DFT results

DFT-LDA run on TaNbC in P3m1, +4.5% biaxial strain in the (10-10) plane finished: calculated electronic band gap = 0.00 eV
HSE06@PBE run on CdZn3S3Se in R3m, -1% uniaxial strain along [0001] finished: calculated electronic band gap = 2.54 eV
DFT (PBE) run on orthorhombic lanthanum gallium oxide in Imma finished: calculated electronic band gap = 3.45 eV [experimental value: LaGaO3 (Pnma): band gap 4.4 eV]
DFT-LDA run on trigonal ordered ZnS0.5Te0.5 in P3m1, shear strain of +2.25% between the [1-100] and [11-20] directions finished: calculated electronic band gap = 0.32 eV [experimental value: unstrained ZnS0.5Te0.5 (alloy): band gap 2.36 eV]
DFT (PBE) run on monoclinic ordered Sc0.75In0.25N in C2/m, (100) biaxial strain, ε∥ = +1.6%, ε⊥ = 0 finished: calculated electronic band gap = 0.95 eV
DFT (PBE) run on Ba2BiTaO6 in R-3 finished: calculated electronic band gap = 2.49 eV [experimental value: Ba2BiTaO6 (R-3): band gap 3.2 eV (film, 40 nm, optical absorption)]
hybrid DFT (HSE06) run on orthorhombic KYTi2O6 in Amm2 finished: calculated electronic band gap = 3.75 eV
DFT-LDA run on tetragonal AgBiCrMoO8 in I-4, (110) biaxial strain, ε∥ = -3%, ε⊥ = 0 finished: calculated electronic band gap = 1.19 eV
PBEsol0 run on trigonal ScYAl2O6 in P-3m1, -2% (0001) biaxial strain finished: calculated electronic band gap = 6.34 eV
WC run on cubic zinc monoxide in F-43m finished: calculated electronic band gap = 0.60 eV [experimental value: band gap 3.27 eV (zinc blende)]
PBE+SOC run on trigonal ReMoS2Te2 in P3m1 finished: calculated electronic band gap = 0.00 eV
DFT (PBEsol) run on antimony(III) sulfide, isolated sheet, strained +1% along both in-plane axes finished: calculated electronic band gap = 0.53 eV
GLLB-SC run on Na2SrSnO4 in P-6m2, +1.6% uniaxial strain along [0001] finished: calculated electronic band gap = 1.84 eV
optB88-vdW run on orthorhombic ordered CdS0.25Se0.5Te0.25 in Pmm2, uniaxial strain ε = +1% along [010] finished: calculated electronic band gap = 0.39 eV
HSE06@PBE run on ordered In0.5Ga0.5S, isolated sheet finished: calculated electronic band gap = 2.73 eV
DFT (PBEsol) run on rhombohedral TiGeO4 in R-3m, cell parameters taken from TiTaO4 finished: calculated electronic band gap = 0.70 eV